DFT results

Ag2HgGeSe2S2 (C2), (100) surface by r²SCAN → ionisation energy 5.25 eV
Sc5NbN6 (C2/m, no. 12) by r²SCAN → V/N 11.2 Å3/atom
MgZr2N3 (Pnma, no. 62), interstitial N (N_i) by r²SCAN → binding energy of an extra nitrogen atom to the host lattice -2.41 eV, excess volume of the cell with one added N atom over the pristine cell 8.1 Å³, M_tot(host cell + one N atom) − M_tot(host cell) 0.00 μ_B
Tb2Ir2Be (C2/c), (001) surface by r²SCAN → work function 2.96 eV
CaVO2 (R-3m, no. 166) by r²SCAN+U → K0 148 GPa
Eu2Si (Pnma, no. 62) by r²SCAN → ΔEf -0.54 eV/atom
BaYCuTe3 (Cmcm, no. 63) by HSE → V/N 31.5 Å3/atom; vs experiment: volume = 30.44 Å³/atom (diffraction)
CaCu6Ge2 (P4/mmm, no. 123) by r²SCAN+rVV10 → shear elastic modulus 48 GPa, Young's modulus 125 GPa
C3A (I4/mmm, no. 139) by HSE → magnetic moment 0.00 Bohr magnetons per atom
Cu8Ga7SbO16 (C2/m) by GGA-PBEsol → ΔEf -1.27 eV/atom
Sr2CrMoO6 (C2/m, no. 12) by r²SCAN+U → largest atomic magnetic moment 2.31 μ_B, saturation magnetization 0.00 T, energy gain of the FM state over the most stable alternative spin configuration -20 meV per magnetic atom
Cu16Hg7MnGe8S32 (Cm, no. 8) by r²SCAN → shear elastic modulus 29 GPa, Young's modulus 78 GPa
Cd4BeSe5 (I-4, no. 82) by DD-r²SCANH with spin-orbit coupling → theoretical Eg 2.23 eV
RbTlO (C2/m, no. 12) by r²SCAN+rVV10 → K0 26 GPa
La2ZnGe3 (Imm2) by r²SCAN → shear elastic modulus 46 GPa, Young's modulus 114 GPa
Ba24CoMo7O48 (P-1, no. 2) by r²SCAN → shear elastic modulus 39 GPa, Young's modulus 102 GPa
PbSn(BO3)2 (R-3, no. 148), face: (0 0 1) by r²SCAN → γ_(001) for the most stable termination 0.46 J/m²
Ti4Cd2N(311) (Fd-3m, no. 227) by r²SCAN+rVV10 → surface energy per unit area 1.62 J/m²
Sr2Mg5Ag5 (Pmmm, no. 47) by r²SCAN+rVV10 → elongation of the equilibrium morphology 1.11, flatness of the Wulff polyhedron 1.01, area-averaged γ of the equilibrium crystal shape (ECS) 0.90 J/m², formation energy at a particle size of 5 nm -0.021 eV/atom, degree of sphericity of the equilibrium crystal habit 0.96
LaIrCu (Imma) by r²SCAN, from the Fermi surface → direction-averaged plasma frequency 3.25 eV
MgB9N (R-3m), interstitial F by the study of a defect (r²SCAN, against HSE06's band edges) → E_f(defect) at EF = (EV + EC)/2 for the most favorable chemical potentials 3.67 eV, midgap interstitial formation energy E_form relative to the elemental phase -1.07 eV
Fe2Si3 (P-3m1, no. 164), isolated Ni solute atom by r²SCAN → solution energy of Ni -1.14 eV, enthalpy of dissolution per Ni atom at saturation -0.37 eV, relaxation volume of the Ni solute 0.6 Å³
Mg4Hg11TiSe16 (I-42m, no. 121) by r²SCAN+rVV10 (remark: the magnetic order is undecided) → largest atomic magnetic moment 1.24 μ_B, saturation magnetization 0.02 T, absolute spin polarisation at the Fermi level 82 %, energy gain of the FM state over the most stable alternative spin configuration 3 meV per magnetic atom
CsHg2Br5 (P2_1/m, no. 11) by HSE → theoretical direct gap Eg^dir 3.03 eV, theoretical energy gap including spin-orbit interaction 2.89 eV